First-principles data

[PBE+U] Gd₄Mn₃Ga₈Sn₈ (P4/mmm, #123): net magnetic moment = 0.97 μB/atom
[DFT (PBE)] Pb₄Ga (I4/mmm, #139): formation energy = 0.02 eV/atom
[DFT (PBEsol)] Hf₂TiSnS₈, free-standing 2D crystal: electron affinity = 5.80 eV
[MACE-MPA-0 (machine-learned potential)] Fe5Co4Pd (P4/m): volume = 12.1 Å³/atom
[DFT (PBEsol)] α-tin: mean distance to the nearest neighbour = 2.831 Å, lattice constant a = 6.537 Å, mean distance from the Sn site to its 4 nearest neighbours = 2.831 Å; vs measured: a = 6.489 Å (gray, 298 K)
[PET-OMAD-S+D3(BJ) (machine-learned potential)] ScInN₂ (R3̄m, #166): bulk modulus = 202 GPa
[PBE+D3(BJ)] CuBiSbCl (P3m1), at 1 GPa (remark: doubtful): hole mass (harmonic mean over directions) = 0.191 m_e
[DFT (PBE)] Zr₃Fe₈Al (R3m, #160): lattice constant a = 4.906 Å, lattice constant c = 24.03 Å
[PBE+D3] rock-salt aluminum nitride: bulk modulus = 262 GPa; vs measured: bulk modulus = 295 GPa (powder, diamond anvil cell equation of state)
[MACE-MPA-0 (machine-learned potential)] ZrSnS₄ (I4̄, #82) (remark: doubtful: it relaxed to a cell whose proportions differ from the given one's by over 8%): formation energy = -0.75 eV/atom
[RPBE] Ni₂InSb (Pmn2₁, #31), uniaxially strained by -4.5% along [001]: density of states within about 0.2 eV of the Fermi level = 0.552 states/eV per atom, energy relative to the unstrained cell = 4.751 meV/atom, uniaxial stress, positive in tension = -1.491 GPa
[PBE+U] Ba₅V₅O₁₄ (P3̄m1, #164): lattice constant a = 5.881 Å, lattice constant c = 12.13 Å; vs measured: a = 5.78, c = 11.897 Å (powder, Guinier XRD)
[PBE0@PBE] Sn2Si3C5 (Cm): calculated band gap = 2.52 eV
[DFT (PBE)] Hf3Co5B2 (P4/mbm): formation energy = -0.57 eV/atom
[HSE03] zinc-blende indium arsenide, uniaxially strained by +1% along [001]: calculated band gap = 0.25 eV; vs measured: unstrained InAs (zinc blende, F-43m): band gap = 0.36 eV
[HSE06@PBE] Ge₂HfN₄ (Pm, #6), (010) plane strained biaxially by +1.5%: calculated smallest direct gap = 2.641 eV